Simulation summary

[r2SCAN] TmCu4Be [R3m]: energy of formation = -0.21 eV/atom
[r2SCAN] zirconium copper oxide Zr4Cu2O [Fd-3m, #227]: net moment = 0.18 μB/atom
[r2SCAN] La2RhZn intermetallic [P21/m, #11]: volume = 25.9 Å³/atom
[r2SCAN] Au5Al4 intermetallic [Immm, #71]: density = 12.22 g/cm³, energy above competing phases = 88 meV/atom, cohesive energy = 3.79 eV/atom, states at Fermi level = 0.22 per eV per atom
[HSE06] Ga(IO3)3 [P63]: calculated band gap = 4.89 eV; vs experiment: optical gap 3.94 eV (at an unstated temperature, by optical measurement)
[r2SCAN] B2 HfRu(2 1 0) surface: work function = 3.83 eV
[r2SCAN] karrooite (magnesium dititanate): volume = 11.3 Å³/atom; vs experiment: volume 11.37 Å³/atom (diffraction)
[r2SCAN] zirconium aluminum nitride Zr4AlN2 [P63/mmc, #194] (remark: the magnetic order is undecided): largest atomic moment = 0.07 μB, size of the spin polarisation at Fermi level = 30 %
[r2SCAN] ScAlCO [P63mc, #186]: net moment = 0.00 μB/atom
[r2SCAN+rVV10] zinc-blende gallium(III) phosphide(3 3 1) surface [F-43m, #216] (remark: may be polar): surface energy = 1.38 J/m2; vs experiment: GaP (zinc-blende, F-43m): surface energy 1.9 J/m² ((110) face)
[r2SCAN] BiMoO4 [Pna21]: energy of formation = -1.78 eV/atom
[r2SCAN] G-phase Zr6Ni7Al16(3 3 1) surface, non-spin-polarized: surface energy = 2.00 J/m2
[r2SCAN] Hf2ReOs intermetallic [Fm-3m, #225], (1 1 0) facet: work function = 4.49 eV
[r2SCAN] beta-gallium(III) nitride: shear modulus = 113 GPa, Young's modulus = 284 GPa; vs experiment: GaN (F-43m): Young's modulus 293 GPa (film, Berkovich nanoindentation); GaN (P63mc): shear modulus 123 GPa (isotropic average of measured elastic constants)
[r2SCAN+U] CrP3O9 (chromium metaphosphate) [P-6c2, #188], (10-10) facet (remark: may be polar): surface energy = 1.21 J/m2
[r2SCAN+rVV10] Cu16Hg7RhSi8Te24S8 [Cm, #8]: density = 6.31 g/cm³, energy above competing phases = 75 meV/atom, cohesive energy = 3.32 eV/atom, states at Fermi level = 0.00 per eV per atom